{"formula": "SiC₃", "sg": "P4̄m2", "case": "+4.5% biaxial (001) strain at constant perpendicular cell length", "xc": "Tersoff (force field)", "energy relative to the unstrained cell [meV/atom]": 214.7, "mean in-plane stress, positive in tension [GPa]": 51.33}
{"formula": "PtPd₂", "sg": "I4/mmm", "xc": "r2SCAN meta-GGA", "density of states within about 0.2 eV of the Fermi level [states/eV per atom]": 1.882, "mean Fermi velocity [10⁵ m/s]": 3.015}
{"formula": "LiIrAu", "sg": "Imma", "case": "uniaxial strain ∥ [100]: -3.6%", "xc": "GGA-PBEsol", "remark": "doubtful", "energy relative to the unstrained cell [meV/atom]": 20.21}
{"formula": "MnVSb2", "sg": "P-3m1", "xc": "GGA-PBE", "formation energy [eV per atom]": -0.01}
{"formula": "HfGeO₄", "sg": "I4̄m2", "xc": "SevenNet-l3i5 (machine-learned potential)", "elastic constant C44 [GPa]": 44.37, "Poisson's ratio (Hill average)": 0.350, "longitudinal speed of sound in a polycrystal [km/s]": 5.910, "transverse speed of sound in a polycrystal [km/s]": 2.835, "elastic Debye temperature [K]": 407.4}
{"formula": "HfSnSi₂O₈", "sg": "Pm", "xc": "GGA-PBEsol", "volume [Å³ per atom]": 10.0}
{"formula": "WMoN2", "sg": "Pmm2", "case": "-2.4% uniaxial strain along [001]", "xc": "GGA-PBEsol", "lattice constant a [Å]": 2.859, "lattice constant b [Å]": 2.873, "lattice constant c [Å]": 4.820, "density [g/cm³]": 12.91, "mean distance to the nearest neighbour [Å]": 2.156, "shortest distance from W to its first shell of neighbours [Å]": 2.136}
{"formula": "PtS₂", "sg": "P3̄m1", "case": "uniaxial strain ∥ [11̄00]: +1.6%", "xc": "GFN1-xTB (tight binding)", "remark": "without LO-TO splitting", "highest zone-center phonon [cm⁻¹]": 449, "observed": "PtS2 (P-3m1): highest zone-centre phonon 343 cm⁻¹ (film, Raman)"}
{"formula": "ScInO3", "sg": "R32", "xc": "SevenNet-0 (machine-learned potential)", "shear modulus (Hill average) [GPa]": 59.65, "Young's modulus (Hill average) [GPa]": 159.1, "elastic constant C11 [GPa]": 256.9, "elastic constant C12 [GPa]": 140.6, "elastic constant C13 [GPa]": 111.0, "elastic constant C33 [GPa]": 209.8}
{"formula": "WMo₂S₆", "case": "atomically thin sheet, strained +2.4% along both in-plane axes", "xc": "SCAN", "ionization energy [eV]": 5.98}
{"formula": "Li₂Co₃TaO₈", "sg": "R3̄m", "xc": "PET-OMat-S (machine-learned potential)", "elastic constant C44 [GPa]": 57.20, "Poisson's ratio (Hill average)": 0.292, "longitudinal speed of sound in a polycrystal [km/s]": 5.966, "transverse speed of sound in a polycrystal [km/s]": 3.236, "elastic Debye temperature [K]": 500.8}
{"formula": "Ag₁₂Sn₃Sb", "sg": "Pmm2", "xc": "PET-OMat-S (machine-learned potential)", "formation energy [eV per atom]": -0.02}
{"formula": "YVCoAg", "sg": "Amm2", "xc": "GGA-PBE", "volume [Å³ per atom]": 19.4}
{"formula": "Sc₂Te₃", "sg": "R3̄m", "xc": "PET-OMat-S (machine-learned potential)", "remark": "doubtful: it includes the strain energy of another functional's geometry", "formation energy [eV per atom]": -1.16}
{"formula": "Ba₂SrIrO₆", "sg": "Fm3̄m", "xc": "GGA-PBE", "remark": "not the ground state", "magnetic moment [μB per atom]": 0.29}
{"formula": "InBiS₂", "sg": "P3m1", "case": "lattice parameters set to AuBiS₂ values", "xc": "GGA-PBEsol", "mean distance to the nearest neighbour [Å]": 2.683, "mean distance from the In site to its 3 nearest neighbours [Å]": 2.623}
{"formula": "Cd2SSe", "sg": "P-4m2", "case": "+4.5% biaxial strain in the (001) plane", "xc": "GGA-PBEsol", "strain normal to the (001) plane [%]": -6.988}
{"formula": "rutile HfO₂", "sg": "P4₂/mnm", "xc": "r2SCAN meta-GGA", "remark": "doubtful: two programs disagree under PBEsol", "volume [Å³ per atom]": 12.4, "observed": "HfO2 (P21/c): volume 11.53 Å³/atom (diffraction)"}
{"formula": "GeBi₂Se₂Te₂", "sg": "I4̄m2", "xc": "AM05", "remark": "doubtful: it includes the strain energy of another functional's geometry", "formation energy [eV per atom]": -0.10}
{"formula": "elpasolite Cs₂LiLaCl₆", "sg": "Fm3̄m", "case": "under +0.75% shear between [001] and [110]", "xc": "r2SCAN meta-GGA", "remark": "doubtful", "hole mass (harmonic mean over directions) [m_e]": 1.874}
{"formula": "InBi", "sg": "P4/nmm", "case": "uniaxial strain ∥ [001]: -2.4%", "xc": "GGA-PBEsol", "mean Fermi velocity [10⁵ m/s]": 6.636, "energy relative to the unstrained cell [meV/atom]": 1.729, "uniaxial stress, positive in tension [GPa]": -0.512}
{"formula": "KLaZr₂O₆", "sg": "P4/mmm", "xc": "GGA-PBEsol", "formation energy [eV per atom]": -3.30}
{"formula": "TaSi4C5", "sg": "Imm2", "xc": "MACE-MPA-0 (machine-learned potential)", "shear modulus (Hill average) [GPa]": 102.4, "Young's modulus (Hill average) [GPa]": 259.1}
{"formula": "wurtzite ZnS", "sg": "P6₃mc", "xc": "PET-OMAD-S (machine-learned potential)", "bulk modulus [GPa]": 75, "observed": "bulk modulus 76 GPa (single crystal)"}